* W2MoSi6 in C222: PET-OMAD-S (machine-learned potential) formation enthalpy -0.5 eV/atom
* trigonal ordered Sn0.25Ge0.5Si0.25O2 in P3m1, #156: r2SCAN meta-GGA (remark: doubtful: it includes the strain energy of another functional's geometry) formation enthalpy -1.9 eV/atom
* tetragonal BiAlO3 in P4mm, #99: MS2 (remark: doubtful: it includes the strain energy of another functional's geometry) formation enthalpy -2.1 eV/atom
* tetragonal ZrTaB2 in P4/mmm, #123: MACE-MPA-0 (machine-learned potential) formation enthalpy -0.5 eV/atom
* Sn2SSe in Pmm2: DFT (PBE) formation enthalpy -0.4 eV/atom
* tetragonal Gd2Zn2SiO7 in P-42_1m, #113: PBE+U formation enthalpy -3.0 eV/atom
* hexagonal NaSr2AsCl2 in P-6m2, #187: MACE-MPA-0 (machine-learned potential) formation enthalpy -1.7 eV/atom
* IrMn3N in Pm-3m: DFT (PBEsol) (remark: doubtful) formation enthalpy -0.3 eV/atom
* rhombohedral ordered InGa0.5Al0.5Se3 in R3, #146: DFT (PBEsol) formation enthalpy -0.5 eV/atom
* tetragonal ZrSi4Ge5 in I-4m2, #119: DFT (PBE) formation enthalpy 0.2 eV/atom
* monoclinic ordered In0.4Ga0.4Al0.2P in C2, #5, ordered, space group C2: PBEsol+D3(BJ) (remark: doubtful: it includes the strain energy of another functional's geometry) formation enthalpy -0.3 eV/atom
* rhombohedral Ba3YNiO6 in R-3c, #167: PBE+U formation enthalpy -2.8 eV/atom
* orthorhombic Ag12Sn3Sb in Pmm2, #25: PET-OMat-S (machine-learned potential) formation enthalpy 0.0 eV/atom
* trigonal MgCo2O3 in P3m1, #156: BLYP (remark: doubtful: it includes the strain energy of another functional's geometry) formation enthalpy -1.5 eV/atom
* SrCaCd4Bi4 in P2/m: r2SCAN meta-GGA (remark: doubtful: it includes the strain energy of another functional's geometry) formation enthalpy -0.5 eV/atom
* monoclinic HfCoIr2Si4 in Pm, #6: DFT (PBE) (remark: doubtful: it includes the strain energy of another functional's geometry) formation enthalpy -0.5 eV/atom
* TaTiMo2 in Cmm2: DFT (PBEsol) formation enthalpy 0.0 eV/atom
* rhombohedral IrPt in R-3m, #166: LAK formation enthalpy 0.1 eV/atom
* hexagonal MnP in P6_3/mmc, #194: DFT (PBE) formation enthalpy -0.5 eV/atom; vs experiment: MnP (Pnma): formation enthalpy -96.3 kJ/mol (powder)
* Au2In3Bi in R3m: PET-OMAD-S (machine-learned potential) formation enthalpy -0.2 eV/atom
* tetragonal Pd2B in I4/mcm, #140: PET-OMat-S (machine-learned potential) formation enthalpy -0.1 eV/atom
* ZnIn6SiN8 in P3m1: DFT-LDA (remark: doubtful: it includes the strain energy of another functional's geometry) formation enthalpy -0.5 eV/atom
* trigonal ordered In0.5Al0.5P0.5As0.5 in P3m1, #156: DFT (PBEsol) formation enthalpy -0.3 eV/atom
* LaB12Si in P4/mmm: revTPSS (remark: doubtful: it includes the strain energy of another functional's geometry) formation enthalpy -0.1 eV/atom
* HfTa3 in P-6m2: DFT (PBEsol) formation enthalpy 0.3 eV/atom
* L12 NbRh3: PBEsol+SOC (remark: doubtful: it includes the strain energy of another functional's geometry) formation enthalpy -0.5 eV/atom
* rhombohedral ordered Cs0.5Li0.5BiO3 in R3, #146: MACE-MPA-0 (machine-learned potential) formation enthalpy -1.2 eV/atom
* trigonal La3ScO6 in P3m1, #156: DFT-LDA formation enthalpy -3.7 eV/atom
* willemite-II Si3N4 in I-43d: PBE+D3(BJ) (remark: doubtful: it includes the strain energy of another functional's geometry) formation enthalpy -1.1 eV/atom; vs experiment: Si3N4 (P63): formation enthalpy -828 kJ/mol (powder, 298.15 K, fluorine combustion calorimetry)
* tetragonal ordered Sn0.5Ge0.5Te in P4/nmm, #129: WC (remark: doubtful: it includes the strain energy of another functional's geometry) formation enthalpy 0.1 eV/atom
* orthorhombic Pb3CdSn2Te6 in Amm2, #38: DFT (PBE) formation enthalpy -0.3 eV/atom
* trigonal PdPtSbBi in P3m1, #156: PET-OMAD-S (machine-learned potential) formation enthalpy -0.4 eV/atom